## HfZr2Fe3 [P4/mmm]
r2SCAN results
average volume per atom: 15.9 A^3/atom

## RuV5Si2 [No. 115]
r2SCAN results
average volume per atom: 12.7 A^3/atom

## BiSnInCa [No. 47]
r2SCAN+rVV10 results
average volume per atom: 27.5 A^3/atom

## Rh3Zr2Ge [No. 194]
r2SCAN results
average volume per atom: 16.3 A^3/atom

## ClF [No. 14]
r2SCAN+rVV10 results
average volume per atom: 17.7 A^3/atom

## Al3InZn4La2 [No. 115]
r2SCAN results
average volume per atom: 20.6 A^3/atom

## PtAg2F8 [No. 12]
r2SCAN results
average volume per atom: 13.7 A^3/atom

## SnRhTm [No. 189]
r2SCAN results
average volume per atom: 20.2 A^3/atom
measured: volume = 20.17 Å³/atom (diffraction)

## NiSb2F8·6H2O [No. 14]
r2SCAN+U+rVV10 results
average volume per atom: 9.8 A^3/atom

## Ca3CuZn3 [C2/m]
r2SCAN results
average volume per atom: 23.2 A^3/atom

## GaZn2Ag3 [No. 63]
r2SCAN results
average volume per atom: 16.4 A^3/atom

## Al3RuLa2 [No. 166]
r2SCAN results
average volume per atom: 20.9 A^3/atom

## CeAgCsBr6 [No. 163]
r2SCAN+rVV10 results
average volume per atom: 40.2 A^3/atom

## NpSr2Tl3Se6 [No. 12]
r2SCAN+rVV10 results
average volume per atom: 30.6 A^3/atom

## Pu3TlF10 [No. 12]
r2SCAN results
average volume per atom: 15.9 A^3/atom

## Sn3Cs2Cl8 [No. 12]
r2SCAN+rVV10 results
average volume per atom: 34.4 A^3/atom

## SrSnF6 [R-3]
r2SCAN results
average volume per atom: 13.2 A^3/atom

## AcCuOS [P4/nmm]
r2SCAN results
average volume per atom: 18.2 A^3/atom

## ZnPdCe [No. 62]
r2SCAN results
average volume per atom: 20.8 A^3/atom

## Tl2Cu3(AsF6)F6 [R-3m]
r2SCAN+U+rVV10 results
average volume per atom: 15.5 A^3/atom

## C4H5ClN2O4 [No. 14]
r2SCAN+rVV10 results
average volume per atom: 9.8 A^3/atom
measured: volume = 10.63 Å³/atom (294 K, diffraction)

## MnPt5P [P4/mmm]
r2SCAN results
average volume per atom: 15.1 A^3/atom

## PtNiCuO4 [No. 74]
r2SCAN+U results
average volume per atom: 11.0 A^3/atom

## Cu2Sb-type MnAlGe [P4/nmm]
r2SCAN results
average volume per atom: 14.8 A^3/atom
measured: volume = 15.15 Å³/atom (diffraction)